DFT results

Ta3CS2 in Amm2, no. 38 by r²SCAN => ΔEf -0.46 eV atom⁻¹
TlSbO2 in P4mm by PBEsol+D3(BJ) => ΔEf -1.06 eV atom⁻¹
NiAs-type IrSn in P63/mmc by LDA (remark: doubtful: it includes the strain energy of another functional's geometry) => ΔEf -0.10 eV atom⁻¹
Hf2TaNbN4 in P3m1, P3m1 order with 10% unlike pairs by r²SCAN => ΔEf -1.60 eV atom⁻¹
MgSnGe2O7 in C2, no. 5 by LDA => ΔEf -2.19 eV atom⁻¹
Ag2MnGeTe4 in I-42m by LDA (remark: not the ground state; doubtful: it includes the strain energy of another functional's geometry) => ΔEf 0.27 eV atom⁻¹
CeNiSn in P63/mmc by MACE-MPA-0 (machine-learned potential) => ΔEf -0.53 eV atom⁻¹
Au2Ga in I4/mmm by MACE-MPA-0 (machine-learned potential) (remark: doubtful: it relaxed to a cell whose proportions differ from the given one's by over 8%) => ΔEf -0.12 eV atom⁻¹
Hf3NbSe8 in C2/m, no. 12 by LDA => ΔEf -1.06 eV atom⁻¹
Cd2AsCl in R-3m by MACE-MPA-0 (machine-learned potential) => ΔEf -0.40 eV atom⁻¹
Sn3P4 in P63/m, no. 176 by LDA => ΔEf 0.29 eV atom⁻¹
Sn3Si4Ge7 in R3m, R3m order with 29% unlike pairs by AM05 => ΔEf 0.08 eV atom⁻¹
zinc-blende titanium monocarbide in F-43m, no. 216 by MACE-MPA-0 (machine-learned potential) => ΔEf -0.21 eV atom⁻¹ [experimental value: TiC (B1, Fm-3m): formation enthalpy = -179.6 kJ/mol (298 K)]
MgHg3S4 in Pm, no. 6 by SevenNet-0+D3(BJ) (machine-learned potential) => ΔEf -0.51 eV atom⁻¹
GeSiO4 in Cm, no. 8, ordering with Cm symmetry, 50% of pairs unlike by MACE-MPA-0 (machine-learned potential) => ΔEf -2.37 eV atom⁻¹
AlBN2 in P-6m2, no. 187 by optB86b-vdW => ΔEf -0.57 eV atom⁻¹
cubic ScPb2TaO6 in Fm-3m, no. 225 by PBE => ΔEf -2.33 eV atom⁻¹
PdBi2S6 in C2/m by SevenNet-l3i5 (machine-learned potential) (remark: doubtful: it includes the strain energy of another functional's geometry) => ΔEf -0.18 eV atom⁻¹
Ba2CuNi2O5 in Cmmm, no. 65 by PBE+U => ΔEf -1.76 eV atom⁻¹
Sn2GeSeTe2 in P-3m1, no. 164 by PBE => ΔEf -0.26 eV atom⁻¹
YAu2 in I4/mmm, no. 139 by PBEsol => ΔEf -0.90 eV atom⁻¹ [experimental value: formation enthalpy = -253.8 kJ/mol (high-temperature direct synthesis calorimetry)]
ReAg in Cmmm, no. 65 by PET-OMat-S (machine-learned potential) => ΔEf 0.69 eV atom⁻¹
Bi8Se3S in P3m1, no. 156 by PET-OMAD-S (machine-learned potential) => ΔEf -0.20 eV atom⁻¹
CuAlO2 in R-3m by PBEsol => ΔEf -1.88 eV atom⁻¹
wurtzite cadmium sulphide in P63mc, no. 186, wurtzite-type initial configuration by revPBE (remark: doubtful: it includes the strain energy of another functional's geometry) => ΔEf -0.62 eV atom⁻¹ [experimental value: formation enthalpy = -161.9 kJ/mol, or -0.839 eV/atom (greenockite, 298.15 K)]
TaNbCN in P3m1, no. 156 by PET-OMat-S (machine-learned potential) => ΔEf -0.83 eV atom⁻¹
AlNO4 in P3121, no. 152 by MACE-MPA-0+D3(BJ) (machine-learned potential) => ΔEf -1.16 eV atom⁻¹
KFeTe2 in C2/c, no. 15 by PBE => ΔEf -0.47 eV atom⁻¹
Mn3RhN in Pm-3m, no. 221 by PBE (remark: doubtful: it includes the strain energy of another functional's geometry) => ΔEf -0.12 eV atom⁻¹
Zn5S3Se2 in R3m, no. 160 by PBE => ΔEf -0.75 eV atom⁻¹
trigonal GST-147 by LDA => ΔEf -0.11 eV atom⁻¹ [experimental value: formation enthalpy = -135.32 kJ/mol (layered tetradymite-like, 298 K, silver-saturated, extrapolated from 455-505 K, EMF of galvanic cells)]
Au2CoGeO4 in Pc, no. 7 by PBE+U => ΔEf -1.07 eV atom⁻¹